Simulation summary

Task: estimate the LDA result for Sn2CGe (R3m) (+2.25% biaxial strain in the (0001) plane).
Answer: cell volume per atom 22.0 Å3/atom

Task: estimate the PBE+U result for SeMoO6 (#123) (pressurized to 2.5 GPa).
Answer: cell volume per atom 13.1 Å3/atom

Q: What does GFN1-xTB (tight binding) give for SnSi3C2Ge2 (Cm) (-0.5% biaxial strain in the (010) plane)?
A: The cell volume per atom is 15.9 Å3/atom.

Task: estimate the r²SCAN result for ordered Ga0.5Al1.5O3 (#146).
Answer: cell volume per atom 8.8 Å3/atom

Q: What does GGA-PBE give for ordered W0.5Mo0.5 (#65)?
A: The cell volume per atom is 16.0 Å3/atom.

Experimentally, unstrained AlN (P63mc) has a volume of 10.43 Å³/atom (diffraction).
Q: What does r²SCAN give for rocksalt AlN ((111) plane strained biaxially by -1.6%)?
A: The cell volume per atom is 8.0 Å3/atom.

In experiments on unstrained SiC (P3m1), the volume is 10.35 Å³/atom (diffraction).
Task: estimate the revTPSS result for 15R-SiC ((0001) plane strained biaxially by +1.2%).
Answer: cell volume per atom 10.6 Å3/atom

Task: estimate the MACE-MPA-0 (machine-learned potential) result for Ru2CoNiAl4 (#65) ((001) plane strained biaxially by -2%).
Answer: cell volume per atom 12.5 Å3/atom